Simulation summary

Rb₄RuO₄ (C2/m), [100], [010] shear strain component = +1.12% | WC | maximum atom-resolved spin moment: 1.253 Bohr magnetons
YAgSSe (R-3m) | DFT-LDA (remark: doubtful: it includes the strain energy of another functional's geometry) | E_form: -1.28 eV/atom
Si4Ge3Sn (Cm), -2% biaxial strain in the (001) plane | SCAN+rVV10 | N(E) within ~0.2 eV of EF: 0.026 states/eV per atom
Cr₇Al₂ (P3̄m1) | hybrid DFT (HSE06) | mean atomic volume: 11.7 Å³/atom
MgCu₄Tl (F4̄3m) | DFT (r2SCAN) (remark: without LO-TO splitting) | highest Γ-point phonon frequency: 290 cm-1
HfGaAl (P4/nmm) | vdW-DF-cx | N(E) within ~0.2 eV of EF: 0.383 states/eV per atom
Ag₂CdGeTe₂Se₂ (C2) | PBE0 | alloy formation enthalpy from the I4̄2m parent compounds Ag₂CdGeTe₄ and Ag₂CdGeSe₄: 6.643 meV per atom
α-cadmium sulfate | DFT (PBEsol) | Debye temperature from elastic wave velocities: 344.2 K
V₂TaWGe₈ (P1̄) | N12 | theoretical band-gap energy: 0.00 eV
double perovskite Ca₂LaTaO₆ | DFT (r2SCAN) (remark: without LO-TO splitting) | highest Γ-point phonon frequency: 763 cm-1
WCu5 (R32) | hybrid DFT (HSE06) | theoretical band-gap energy: 0.00 eV
MgYSn₂ (P4/mmm) | DFT-LDA | N(E) within ~0.2 eV of EF: 0.463 states/eV per atom | Fermi-surface average of vF: 6.858 10⁵ m/s | Voigt–Reuss–Hill shear modulus: 28.10 GPa | E_VRH: 73.87 GPa | c11: 87.44 GPa | c12: 56.36 GPa
zinc-blende ZnSe, +2% (110) biaxial strain, out-of-plane dimension fixed | TM | theoretical minimum direct band gap: 1.374 eV [measured: unstrained ZnSe (F-43m): band gap 2.8 eV (bulk)]
GdAg₂Si₂ (I4/mmm) | hybrid DFT (HSE06) | magnetic moment per atom: 0.00 μ_B/atom
hexagonal diamond silicon, (0001) biaxial strain, ε = -0.75% | CAM-B3LYP | theoretical minimum direct band gap: 4.671 eV | strain energy Es: 1.988 meV per atom | average in-plane stress (tensile positive): -1.961 GPa [measured: unstrained Si (phase not stated): smallest direct gap 3.4 eV (4 K)]
RuPt₅ (Cmmm), cell parameters taken from RuIr₅ | MACE-MPA-0 (machine-learned potential) | lowest Γ-point phonon frequency excluding acoustic modes (imaginary reported as negative): 117.1 cm-1
tetragonal germanium dioxide | SevenNet-l3i5 (machine-learned potential) | mean atomic volume: 9.7 Å³/atom [measured: volume 9.21 Å³/atom (diffraction)]
CaScLi₂Ga₂ (P3̄m1), (0001) biaxial strain, ε = +1.5% | PET-OMat-S (machine-learned potential) (remark: without LO-TO splitting) | highest Γ-point phonon frequency: 366 cm-1
La₃YS₆ (P3m1), (112̄0) biaxial strain, ε = -1% | DFT (PBEsol) | total (electronic + ionic) dielectric constant: 19.3
LaAl₃ (lanthanum trialuminide) (Pm3̄m) | DFT-LDA (remark: doubtful) | N(E) within ~0.2 eV of EF: 0.446 states/eV per atom | Fermi-surface average of vF: 6.189 10⁵ m/s
ordered Zr₀.₅Ti₀.₅F₂ (Pm) | PET-MAD-S 1.6+D3(BJ) (machine-learned potential) | mean atomic volume: 12.8 Å³/atom
MgO (P42/mnm), -1.5% uniaxial strain along [110], other dimensions held | BLYP+D3 | strain energy Es: 1.537 meV per atom | σ (uniaxial, tension positive): -2.574 GPa
YNi₃ZnAl (P2/m) | MACE-MPA-0 (machine-learned potential) | K0: 111 GPa
LaHBrI (R3m), under 2 GPa pressure | vdW-DF-cx | theoretical band-gap energy: 3.02 eV